Simulation summary

HSE06 predicts that BaSn2O3 (space group P4/nmm) has a calculated VBM–CBM gap of 0.00 eV.
PET-OMat-S (machine-learned potential) gives Ge1 Ni2 Si1 (space group Pmm2) (-1% biaxial strain in the (001) plane) a V/N of 12.2 Å^3/atom.
PBE+D3(BJ) gives S2 Se2 Ta1 W1 (space group P3m1) a near-Fermi-level density of states (DOS, window half-width ≈ 0.2 eV) of 0.432 states/eV per atom.
MACE-MPA-0+D3(BJ) (machine-learned potential) gives Na2O (space group P63/mmc) (at 0.5 GPa) a V/N of 12.5 Å^3/atom. In experiments on Na2O (Fm-3m) at ambient pressure, the volume is 14.25 Å³/atom (diffraction).